Crystal  Space group  experimental value  Theory  Result
tetragonal CaBe<sub>2</sub>Zn<sub>9</sub>  #141  -  DFT (r2SCAN)  magnetization M 0.00 μB/atom
tetragonal MgNi<sub>4</sub>P<sub>3</sub>  #123  -  anisotropic Eliashberg theory in r2SCAN  r2SCAN superconducting critical temperature from the anisotropic Eliashberg equations with any spin–orbit coupling (SOC) correction applied 0.4 K
tetragonal copper vanadium telluride (Cu<sub>3</sub>VTe<sub>4</sub>)  #120  -  DFT (r2SCAN)  magnetization M 0.00 μB/atom
InPSe2S2  C2/m, No. 12  -  r2SCAN+rVV10  mass density 4.13 g cm⁻³; energy relative to the most stable decomposition products 54 meV/atom; E<sub>coh</sub> 3.35 eV/atom
rhombohedral cesium iodate (CsIO<sub>3</sub>)  #160  band gap 4.2 eV (powder)  DD-r2SCANH with spin-orbit coupling  calculated band gap E<sub>g</sub> 5.52 eV
pyrite-type platinum diantimonide  -  -  r2SCAN+rVV10  G 73 GPa; Young's modulus of elasticity 182 GPa
tetragonal Ta<sub>4</sub>ReC<sub>4</sub>  #87  -  DFT (r2SCAN)  K<sub>0</sub> 305 GPa
trigonal Ba<sub>8</sub>Al<sub>16</sub>O<sub>31</sub>  #149  -  DFT (r2SCAN)  atomic volume 15.1 Å^3/atom